hieratite (K₂SiF₆) by DFT (LDA) -> volume per atom 12.5 Å^3/atom; vs experimental value: volume 14.99 Å³/atom (diffraction)
ordered Zr₀.₅Ti₀.₅O₂ (space group #12), -0.5% isotropic strain within the (001) plane by rigid-ion Morse (force field) -> volume per atom 12.8 Å^3/atom
Sn₂Cu₃Ni₃ (space group #38), +2.4% isotropic strain within the (001) plane by DFT-PBEsol -> volume per atom 13.4 Å^3/atom
B2 CoFe by DFT-PBE -> volume per atom 11.5 Å^3/atom; vs experimental value: volume 11.66 Å³/atom (diffraction)
ordered InSe₀.₅S₀.₅ (space group #164) by PBEsol+D3(BJ) -> volume per atom 26.3 Å^3/atom
SnO2 (space group P3221) by LAK -> volume per atom 17.1 Å^3/atom; vs experimental value: SnO2 (P42/mnm): volume 11.92 Å³/atom (diffraction)
GeSiCSn (space group #25) by optB88-vdW -> volume per atom 19.2 Å^3/atom
RbI₃ (space group #139) by PET-MAD-S 1.6 (machine-learned potential) -> volume per atom 43.3 Å^3/atom
ReMo₂TaS₈ (space group #25), -1.5% isotropic strain within the (010) plane by r²SCAN+D3(BJ) -> volume per atom 17.6 Å^3/atom
wurtzite GaP by DFT-PBEsol -> volume per atom 20.1 Å^3/atom; vs experimental value: GaP (F-43m): volume 20.24 Å³/atom (diffraction)
CoIrRuTa (space group #47), +3.6% strain applied along the [010] axis by PET-OMat-S (machine-learned potential) -> volume per atom 14.2 Å^3/atom
Sr3Zr2PbO9 (space group P4/mmm) by DFT-PBE -> volume per atom 14.9 Å^3/atom
NbHfC₂ (space group #123) by PET-MAD-S 1.6 (machine-learned potential) -> volume per atom 11.8 Å^3/atom
ordered W₀.₂₅Mo₀.₇₅S₂ (space group #44), -3% strain applied along the [001] axis by GFN1-xTB (tight binding) (remark: doubtful: it relaxed to a cell whose proportions differ from the given one's by over 8%) -> volume per atom 17.2 Å^3/atom
CdZnSn4O10 (space group Amm2), +2% biaxial strain in the (010) plane by DFT-PBEsol -> volume per atom 13.9 Å^3/atom
BaNa₄N₂ (space group #141), under an applied pressure of 2 GPa by PW91 -> volume per atom 21.2 Å^3/atom
SiGe (space group Cm), at 0.5 GPa by GFN1-xTB (tight binding) -> volume per atom 22.9 Å^3/atom
ordered Sr₀.₅Ca₀.₅RuO₃ (space group #121), -1.5% strain applied along the [100] axis by SevenNet-l3i5 (machine-learned potential) -> volume per atom 12.1 Å^3/atom
Sn₃TiO₈ (space group #121) by DFT-PBE -> volume per atom 11.7 Å^3/atom
layered hexagonal AlN by PET-MAD-S 1.6+D3(BJ) (machine-learned potential) -> volume per atom 9.7 Å^3/atom; vs experimental value: AlN (P63mc): volume 10.43 Å³/atom (diffraction)
ordered Ga₀.₆Al₀.₄As₀.₆Sb₀.₄ (space group #119), -0.75% strain applied along the [110] axis by PET-OMat-S (machine-learned potential) -> volume per atom 26.2 Å^3/atom
rock salt TiN (space group #225) by DFT-PBE -> volume per atom 9.6 Å^3/atom; vs experimental value: volume 9.49 Å³/atom (diffraction)
B2 RuNb (space group #221) by DFT-PBEsol -> volume per atom 15.4 Å^3/atom; vs experimental value: volume 16.14 Å³/atom (diffraction)
ordered Mo₀.₂₅W₀.₇₅ (space group #225), +2% isotropic strain within the (001) plane by PET-MAD-S 1.6 (machine-learned potential) -> volume per atom 16.3 Å^3/atom